First-principles data

Formula  Space group  System  experiment  Method  Result
Ti2PdAg  Pmm2  -  -  EAM (force field)  bulk modulus 125 GPa
AgTlSe2  P3m1  -  AgTlSe2 (P-31m): volume 28.01 Å³/atom (diffraction)  PET-OMat-S (machine-learned potential)  volume 30.4 Å³/atom
Y2CoTiO6  P4/mmm  -  -  DFT-PBE  density of states within about 0.2 eV of the Fermi level 0.172 states/eV per atom; largest spin moment on one atom 0.665 μB
Au5Ag2  R-3m  +0.75% biaxial strain in the (0001) plane  -  PET-OMAD-S (machine-learned potential)  volume 16.9 Å³/atom